First-principles data

We ran r2SCAN on CaAgGa2Si [Imm2] (on the lattice of CaCuGa2Si) and found that its calculated bandgap energy is 0.00 eV. When HgIn4Bi4Se [R3m] is calculated with vdW-DF-C09, the calculated bandgap energy is 0.00 eV. When hexagonal WSi2 (uniaxially strained by +1% along [1-100], zero transverse strain) is calculated with PBEsol, the calculated bandgap energy is 0.00 eV. In experiments on WSi2 (hexagonal, P6222), the band gap is 0.4 eV (film, thermal gap from intrinsic region above 800 K, metastable phase, sheet resistivity vs temperature). When Al2 In1 N4 Sc1 [C2/m, monoclinic] ((100) plane strained biaxially by +1.6%) is calculated with HSE06, the calculated bandgap energy is 3.12 eV. We ran r2SCAN on Pd1 Sb3 Zr2 [P-4m2, tetragonal] and found that its calculated bandgap energy is 0.00 eV. We ran HSE06 on Ir2 Rh1 [Immm, orthorhombic] and found that its calculated bandgap energy is 0.00 eV. When orthorhombic YInO3 (under an applied pressure of 3 GPa) is calculated with HISS+SOC, the calculated bandgap energy is 5.48 eV. Experiment gives YInO3 (P63cm) at ambient pressure a band gap of 3.8 eV (powder, diffuse reflectance edge). When K2HfF4BrCl [Cm] (at 1.5 GPa) is calculated with N12-SX, the calculated bandgap energy is 6.72 eV. When LiICl2 [P63/mmc] is calculated with HSE06, the calculated bandgap energy is 1.92 eV. We ran DD-RSH-CAM on Cs3 Cu2 P2 Rb1 [Pm, monoclinic] ((100) plane strained biaxially by -2.4%) and found that its calculated bandgap energy is 2.06 eV. We ran PBEsol0 on Ba1 Mg1 O2 [P3121, trigonal] and found that its calculated bandgap energy is 5.45 eV. We ran r2SCAN on Al1 Nb1 O4 [I41md, tetragonal] (+1.5% shear, axes [001] and [100]) and found that its calculated bandgap energy is 2.60 eV. When Br4 Ca1 Li2 [C2/m, monoclinic] is calculated with DD-RSH-CAM+SOC, the calculated bandgap energy is 7.58 eV. We ran r2SCAN0 on Ca3 O6 Se1 [R-3, rhombohedral] and found that its calculated bandgap energy is 6.05 eV. We ran GW (G0W0@HSE06) on Ca1 In2 O6 Ti1 [R3, rhombohedral] and found that its calculated bandgap energy is 4.76 eV. When Cl1 Cs1 K1 O2 [Cm, monoclinic] (at the lattice parameters of CsRbO2Cl) is calculated with SOGGA, the calculated bandgap energy is 0.00 eV. We ran r2SCAN on K3 Nb1 O4 [I4/mmm, tetragonal] and found that its calculated bandgap energy is 1.06 eV. We ran HSE06 on Rh1 Ta1 [P2/m, monoclinic] and found that its calculated bandgap energy is 0.00 eV. In experiments on Rh1 Ta1 (phase not stated), the band gap is 0 eV (a metal, no gap). When CsYS2 [R-3m] is calculated with r2SCAN, the calculated bandgap energy is 2.54 eV. We ran HSE06 on Co3 Cs1 K2 Se6 [C2/m, monoclinic] and found that its calculated bandgap energy is 1.53 eV. When Al2 S5 Se1 Zn3 [R3, rhombohedral] ((0001) plane strained biaxially by -1%) is calculated with HSE06, the calculated bandgap energy is 3.53 eV. We ran HSEsol+SOC on Ba1 Zn2 [P6/mmm, hexagonal] and found that its calculated bandgap energy is 0.00 eV. When Sr3Al2As4 [C2/c] (at 0.5 GPa) is calculated with HSEsol, the calculated bandgap energy is 1.73 eV. We ran HSE06 on Bi2 O2 Se1 [I4/mmm, tetragonal] ((100) in-plane biaxial strain of +3%, no out-of-plane cell relaxation) and found that its calculated bandgap energy is 0.81 eV. We ran PBEsol on Ta1 Ti1 W2 [Fm-3m, cubic] and found that its calculated bandgap energy is 0.00 eV. When Sr2TlInBr6 [R3] is calculated with GW (G0W0@PBE), the calculated bandgap energy is 5.33 eV. When Al2 N1 P1 [Pmc21, orthorhombic] (uniaxially strained by -4.5% along [010], zero transverse strain) is calculated with r2SCAN, the calculated bandgap energy is 1.22 eV. When Ge1 Rh2 Sb1 [Pmc21, orthorhombic] is calculated with HSE06, the calculated bandgap energy is 0.00 eV. We ran WC on Heusler Co2MnSb [Fm-3m] and found that its calculated bandgap energy is 0.00 eV. We ran HSE06 on As6 B7 N1 [R3, rhombohedral] and found that its calculated bandgap energy is 2.27 eV. When Au3 Se4 Ta1 [P-43m, cubic] is calculated with HSE06, the calculated bandgap energy is 1.29 eV. When Co3 Ir1 Zr2 [R-3m, rhombohedral] is calculated with PBEsol+SOC, the calculated bandgap energy is 0.00 eV.